At the r2SCAN level, Sr5Mn5O13 (P4/m) shows a magnetic moment per atom of 0.00 μB per atom.
At the Boltzmann equation in r²SCAN level, BaBe2Si2O7 (Pmn21) shows a coherence fraction κC/(κP + κC) at 300 K from r2SCAN BTE calculations of 6.00 %, an average frequency-normalised phonon linewidth at 300 K (Boltzmann transport, r2SCAN) of 1.10 %, an average κL at 300 K (BTE, r2SCAN) of 5.80 W/m-K and an isotropically averaged lattice contribution to the thermal conductivity for a crystallite size of 20 nm at 300 K (DFT, r2SCAN) of 2.9 W/m-K.
At the r²SCAN+rVV10 level, B8 MgTe shows a density of 4.85 g/cm^3, an E_hull (compound itself excluded from the hull) of 23 meV per atom and a cohesive energy per atom of 3.17 eV per atom. When MgTe (phase not stated) is measured, the density is 3.86 g/cm³ (hexagonal) and the cohesive energy is 132 kcal/mol, or 2.86 eV per atom (four-coordinate structure).
At the G₀W₀@r²SCAN, before the exciton level, BeAl2SiN4 (Pmn21) shows a calculated QP gap Eg (G₀W₀, no e–h interaction) of 7.24 eV.
According to G₀W₀@r²SCAN, In3AlP4 (P-43m) (start: r²SCAN) has a lowest direct r2SCAN+G0W0 bandgap of 2.12 eV and a difference between the direct and fundamental band gaps (G0W0 from r2SCAN) of 0.00 eV. Experiment gives In3AlP4 (alloy, P63mc) a band gap of 2.05 eV (nanostructure, 300 K, cathodoluminescence).
At the r²SCAN+U level, FeTiSbO6 (P42nm) shows a magnetic moment per atom of 0.00 μB per atom.
According to HSE06, MgZn3O4 (Pm-3m) has a calculated direct band gap of 4.35 eV. When Mg0.25Zn0.75O (alloy, wurtzite, P63mc) is measured, the band gap is 3.8 eV (film, 300 K, optical absorption).
At the optB86b-vdW level, monoclinic NbTe2 (C2/m) shows a density of 7.36 g/cm^3, an E_hull (compound itself excluded from the hull) of -52 meV per atom and a D(EF) of 0.40 per eV per atom. Experimentally, it has a density of 7.6 g/cm³.
At the r2SCAN level, Ti5GeSb2 (I4/mcm) shows an atomic volume of 17.5 Å³/atom.
At the AMSET (r²SCAN's bands fitted to HSE06's, without spin-orbit coupling) level, Mg2ZnO3 (Immm) (temperature: 300, bands: hse06, carriers: electrons, doping: 19) shows an AMSET-calculated electron mobility μe at 300 K of 184 cm²/Vs, an AMSET electron mobility along the second-best axis at 300 K of 184 cm²/Vs, a fraction of electron scattering due to polar phonons in the pure crystal at 300 K of 96 %, an inverse electron lifetime due to polar phonons in the impurity-free crystal at 300 K of 28.1 per ps, a μe (n = 10¹⁹ cm⁻³, 300 K, AMSET) of 138 cm²/Vs and an electrical conductivity at an electron concentration of 10¹⁹ cm⁻³ and 300 K (AMSET) of 221 S/cm.
According to r2SCAN, MgGe2O3 (Pnma) has an atomic volume of 13.6 Å³/atom.
According to r2SCAN, corundum-type Mg4Ta2O9 has a formation energy from the elements of -3.10 eV per atom.
At the r2SCAN level, the (110) surface plane of MnGaAl2 (I4/mmm) shows a work function Φ of 4.10 eV.
At the r2SCAN level, Ta2Cu (I4/mcm) shows a calculated energy band gap of 0.00 eV.
At the r²SCAN+rVV10 level, Si4Se3S (Pmn21) shows a calculated energy band gap of 0.31 eV.
At the Boltzmann equation in r²SCAN+U level, Na4CuO3 (Cc) (remark: without scattering by spins) shows a ratio of κph along the most conductive direction to that along the least conductive (300 K, Boltzmann equation, r²SCAN+U) of 1.23, a minimum over directions of the lattice thermal conductivity κl at 300 K from Boltzmann transport using r2SCAN with a Hubbard U correction of 1.03 W/m-K, an orientation-averaged phonon thermal conductivity at T = 300 K from r²SCAN+U Boltzmann transport calculations of 1.14 W/m-K and a r2SCAN+U direction-averaged lattice thermal conductivity κL for 50 nm grains at 300 K of 1.1 W/m-K.
According to isotropic Eliashberg theory in r²SCAN, Ti2ZnB2 (Cmmm) has a r2SCAN superconducting transition temperature from isotropic Eliashberg theory of 0.0 K.
At the r2SCAN level, Ca3Bi2O (Pbam) shows an atomic volume of 26.9 Å³/atom.
According to r2SCAN, HoMn2Ge2 (I4/mmm) has a formation energy from the elements of -0.58 eV per atom.
At the r2SCAN level, HfTcB2 (Pnma) shows a formation energy from the elements of -0.77 eV per atom.
At the phonons at Γ and the response to a field (r²SCAN+rVV10) level, InGaAsP (R3m) (temperature: 600, bands: hse06, carriers: holes, doping: 19) shows a static dielectric constant εs (AMSET input) of 14.0 and an effective polar optical phonon energy ħω_po of 36 meV.
At the PBEsol level, YSc2Rh (Pnma) shows an atomic volume of 22.4 Å³/atom.
At the r²SCAN+rVV10 level, the (10-13) surface plane of PrAl2Si2 (P-3m1) shows a surface energy σ of 1.06 J m-2.
At the r2SCAN level, Fe3Ni12Rh (P4/mmm) shows a site magnetic moment (max.) of 3.27 Bohr magnetons, a magnetisation μ0M of 1.22 T and a magnitude of the spin polarization at the Fermi level of 58 %.
According to r2SCAN, ZnSc2O2 (I4/mmm) has an atomic volume of 14.7 Å³/atom.
According to r²SCAN+rVV10, AlGeSe3 (P-31m) has a maximum directional lattice thermal conductivity at 300 K from the Boltzmann transport equation with r2SCAN of 8.76 W/m-K.
At the r2SCAN level, Sc2(SO4)3 (R-3) shows a calculated energy band gap of 5.21 eV.
According to r2SCAN, MnFeB (C2/m) has a shear modulus μ of 135 GPa and a Young's modulus (Y) of 324 GPa.
According to r2SCAN, PrHfF7 (P21) has an atomic volume of 16.8 Å³/atom.
At the r²SCAN+rVV10 level, the (100) surface plane of Sc3HfO (P4/mmm) shows a surface energy σ of 1.44 J m-2.
According to r²SCAN+rVV10, BaPd2S3 (P21/m) has an atomic volume of 23.5 Å³/atom.
According to r²SCAN+U+rVV10, hexagonal Li2O2 has a bulk elastic modulus of 84 GPa. Measurements on it find a bulk modulus of 94.77 GPa (powder, synchrotron XRD in a diamond anvil cell to 57 GPa).